Simulation summary

* TaW2Mo5 (I4/mmm): PBEsol single-crystal elastic constant C33 492.7 GPa, single-crystal elastic constant C44 103.4 GPa, polycrystalline Poisson's ratio ν (Hill average) 0.312, v$_L$ (polycrystal) 5.719 km s⁻¹, polycrystalline transverse sound velocity 2.988 km s⁻¹, Debye temperature Θ$_D$ from the average sound velocity 397.9 K
* Al$_7$As$_2$Sb$_5$ (R3m, rhombohedral), uniaxial strain ∥ [11-20]: +1%: r²SCAN lowest optical-branch frequency at the BZ center (negative for an imaginary mode) 33.20 cm-1
* In$_2$Al$_2$PSb$_3$ (P3m1, trigonal): r²SCAN crystal density 4.734 g cm⁻³, avg. NN distance r$_{NN}$ 2.608 Å, lattice parameter along the a axis 4.373 Å, unit-cell parameter c 14.40 Å, average nearest-neighbor distance at the 4-coordinate Al site 2.640 Å
* ZrTa2Rh9 (P-3m1), -2% uniaxial strain along [11-20]: r²SCAN ⟨ε$_⊥$⟩ 0.502 %
* LaAlSi (P-6m2, hexagonal): PBEsol (remark: doubtful) mean Fermi speed 3.616 10⁵ m/s
* WZnAl$_2$ (I-4m2, tetragonal), -2% equibiaxial strain in (001): HSE06 lowest optical-branch frequency at the BZ center (negative for an imaginary mode) 140.0 cm-1
* MnCuZn6 (P4/mmm), +1% biaxial strain in the (001) plane: PBEsol (remark: doubtful: it relaxed to a cell whose proportions differ from the given one's by over 8%) net spin moment 0.4 Bohr magnetons per atom
* BeCdSSe (Pmm2): PBEsol calculated lowest direct band-gap energy E$_{dir}$ 1.476 eV
* Lu2TeSeH2 (P-6m2), 1 + 1 superlattice: LDA hole effective mass (harmonic mean over directions) 0.139 m0, G$_{VRH}$ 75.49 GPa, VRH-averaged elastic modulus E 178.9 GPa, single-crystal elastic constant C11 186.4 GPa, single-crystal elastic constant C12 48.32 GPa, single-crystal elastic constant C13 47.02 GPa
* Rh$_2$CoSb (I4/mmm, tetragonal): HSE06 volume 15 Å3/atom
* ScInS2 (R-3m): r²SCAN hole effective mass (harmonic mean over directions) 0.292 m0
* WSnMo2S8 (P-6m2): HSE06+D3(BJ) volume 18 Å3/atom
* indium sulphide (C2/m, monoclinic): PET-OMAD-S (machine-learned potential) (remark: without LO-TO splitting) highest optical phonon frequency at Γ 302 cm-1 [expt.: In2S3 (tetragonal defect spinel, I41/amd): highest zone-centre phonon = 367 cm⁻¹ (Raman scattering)]
* Ba$_2$MgCa (Imm2, orthorhombic): HSE06 calculated bandgap energy 0.0 eV
* SbInS$_3$ (R3c, rhombohedral): PBEsol volume 24 Å3/atom
* beryllium dicarbide (P4$_2$/mnm, tetragonal): r²SCAN+rVV10 crystal density 1.905 g cm⁻³, avg. NN distance r$_{NN}$ 1.414 Å, lattice parameter along the a axis 3.349 Å, average nearest-neighbor distance at the 2-coordinate Be site 1.743 Å
* Ni5InP (P4/mmm): PBEsol ΔE$_f$ -0.4 eV/atom
* RuGe$_2$ (C2/m, monoclinic), +1% strain along [100], no Poisson relaxation: PET-MAD-S 1.6 (machine-learned potential) E(ε) − E(0) 1.384 meV per atom, applied uniaxial stress (σ > 0 for tension) 2.833 GPa
* tetragonal rutile stannic oxide: GLLB-SC m$_e$* 0.25 m0 [expt.: electron mass = 0.3 m_e (density-of-states)]
* MgCu$_2$SnS$_4$ (P-42m, tetragonal): LDA (remark: doubtful: the gap is so narrow that the bands may be crossed or inverted) calculated lowest direct band-gap energy E$_{dir}$ 0.159 eV [expt.: MgCu2SnS4 (I-42m): band gap = 1.6 eV]
* Sn$_4$SSe$_2$Te (R3m, rhombohedral), keeping the Ge$_4$SSe$_2$Te lattice: PBEsol (remark: doubtful: it relaxed to a cell whose proportions differ from the given one's by over 8%) electronic DOS in a window of about ±0.2 eV centered on the Fermi energy 0.107 states/eV per atom
* MoAlC (P4/nmm, tetragonal): WC electronic DOS in a window of about ±0.2 eV centered on the Fermi energy 0.487 states/eV per atom
* Mg$_2$Hg$_2$ZnTe$_5$ (R3m, rhombohedral): BLYP+D3 m$_e$* 0.06 m0
* CdZn5STe4Se (Cm): HSE06 crystal density 5.376 g cm⁻³, avg. NN distance r$_{NN}$ 2.535 Å, lattice parameter along the a axis 15.87 Å, b-axis length 4.247 Å, unit-cell parameter c 10.10 Å, lattice angle β of the conventional cell 105.8 deg
* KNbTe$_2$ (P-6m2, hexagonal): PET-OMat-S (machine-learned potential) G$_{VRH}$ 24.03 GPa, VRH-averaged elastic modulus E 61.22 GPa, single-crystal elastic constant C11 82.62 GPa, single-crystal elastic constant C12 38.94 GPa, single-crystal elastic constant C13 21.49 GPa, single-crystal elastic constant C33 78.84 GPa
* ZrRu2Sb (P4/mmm): PBEsol bulk elastic modulus 206 GPa
* dimagnesium titanate (C2/m, monoclinic), keeping the Mg$_2$HfO$_4$ lattice: r²SCAN (remark: without LO-TO splitting) highest optical phonon frequency at Γ 655 cm-1 [expt.: unstrained Mg2TiO4 (alloy, Fd-3m): highest zone-centre phonon = 728 cm⁻¹ (Raman spectroscopy)]
* La$_2$Al$_2$O$_2$Se$_3$S (Pmc2$_1$, orthorhombic): r²SCAN+D3(BJ) (remark: without LO-TO splitting) highest optical phonon frequency at Γ 817 cm-1
* LaBiFe$_2$O$_6$ (R32, rhombohedral): PBEsol+SOC net spin moment 0.7 Bohr magnetons per atom
* Nb$_3$Pd (Cmmm, orthorhombic): r²SCAN crystal density 9.353 g cm⁻³, avg. NN distance r$_{NN}$ 2.773 Å, lattice parameter along the a axis 3.420 Å, b-axis length 4.406 Å, unit-cell parameter c 9.077 Å, shortest distance between palladium and a neighbouring atom 2.767 Å
* ordered Ga$_{0.8}$Al$_{0.2}$N (I-4, tetragonal): PBEsol ε(0) 10
* silver(II) sulphate (P-1, triclinic), (010)-plane biaxial strain: +3%, cell clamped out of plane: r²SCAN (remark: without LO-TO splitting) highest optical phonon frequency at Γ 1106 cm-1 [expt.: unstrained AgSO4 (beta, monoclinic CuSO4-related, P21/c): highest zone-centre phonon = 1184 cm⁻¹ (powder, Raman spectroscopy)]